Simulation summary

compound; space group; measured; method; result
Sr2Co2O5; No. 46; ordered moment = 3.12 μB (for Co, give or take 0.13, the larger of two, on the octahedral site, at 10 K, by neutron diffraction, on a powder); rev-vdW-DF2; "spin moment of Co 2.44 μB; spin moment of O 0.35 μB"
Heusler Co2TiAl; No. 225; ordered moment = 0.35 μB (for Co); RPBE; spin moment of Co 0.66 μB
Co3Al2Si3O12 garnet; -; -; vdW-DF3-opt2; spin moment of Co 2.54 μB
ilmenite cobalt metatitanate; -; ordered moment = 3.08 μB (for Co, at 1.5 K, by neutron diffraction, on a powder); PBE0; spin moment of Co 2.60 μB